Formula & Space group & System & Functional & Remark & Result & expt. \\
\hline
orthorhombic CSi₃Sn & Imm2 & (010) face, 7.5 Å thick film & PET-MAD-S 1.6 (machine-learned potential) & - & γ_surf 1.56 J m⁻² & - \\
6H-I₂Pb & - & freestanding sheet, number of layers: 3 & PBE0@PBE & - & calculated smallest direct gap 3.730 eV & I2Pb (R-3m): band gap 2.8 eV (film, 2 layers, scanning tunnelling spectroscopy) \\
hexagonal PtSrZn & P-6m2 & Hg_Zn defect, 1-in-8 replacement & optB88-vdW & doubtful: it includes the strain energy of another functional's geometry & energy of substitution 0.19 eV & - \\
tetragonal GeN₈Y₆Zn & P-42m & Yᵢ[0] defect, relative to the pure elements, supercell of 32 atoms & r²SCAN & - & defect formation enthalpy ΔHf -1.14 eV & - \\
tetragonal CuInNi₂ & I4/mmm & (100) face, 5.8 Å thick film & PBEsol & - & γ_surf 1.70 J m⁻² & - \\
tetragonal In₄SnTe₅ & I4/mmm & (100) face, 6.6 Å thick film & HSE06 & - & vacuum work function 4.64 eV & - \\
tetragonal CoMgPd₆ & P4/mmm & - & PBEsol+DMFT & - & highest long-lived on-site d-electron moment in the paramagnetic (PM) phase 1.850 Bohr magnetons; largest instantaneous d-electron local moment 1.964 Bohr magnetons & - \\
monoclinic HfO₈Sn₃ & Cm & - & r²SCAN & - & lattice parameter a 15.16 Å; unit-cell edge length b 3.197 Å; c-axis length 10.65 Å & - \\
hexagonal Ga₃Ge₂La₃Mn & P-62m & - & TASK & not the ground state & total magnetic moment per atom 0.42 μB per atom & - \\
trigonal BaCu₂Se₂ & P-3m1 & (11-20) face, 10.4 Å thick film & r²SCAN & - & VBM depth below vacuum 3.36 eV & - \\
orthorhombic NbPt₂ & Fmmm & - & optB88-vdW & - & average DOS within approximately ±0.4 eV of the Fermi level 0.483 states/eV per atom & - \\
monoclinic AuIn₆Pd₅ & P2/m & - & PET-OMAD-S (machine-learned potential) & doubtful & lowest optical phonon frequency at Γ (imaginary shown as negative) 25.28 cm^-1 & - \\
orthorhombic Ag₃Cd₂Pd₄ & Immm & - & PBEsol & - & average DOS within approximately ±0.4 eV of the Fermi level 0.400 states/eV per atom; E_mix (ref. Pd₄Ag₅ and Pd₄Cd₅, both I4/mmm) -33.35 meV per atom & - \\
Mg4Ag3 & R-3 & neutral Mg vacancy (next to 6 Ag and 8 Mg), 28-atom cell & LAK & - & average DOS within approximately ±0.4 eV of the Fermi level 0.299 states/eV per atom & - \\
trigonal AuTa₃V₈ & P3m1 & - & HSE12 & - & average DOS within approximately ±0.4 eV of the Fermi level 0.568 states/eV per atom; Voigt–Reuss–Hill shear modulus 68.39 GPa; Hill-averaged Young's modulus 185.4 GPa; elastic stiffness constant C11 310.4 GPa; elastic stiffness constant C12 178.6 GPa; elastic stiffness constant C13 152.3 GPa & - \\
trigonal Mo₅NbP₇Ta & P3m1 & As_P defect (site 2 of 7), 1-in-21 replacement & HSE06 & - & average DOS within approximately ±0.4 eV of the Fermi level 0.348 states/eV per atom & - \\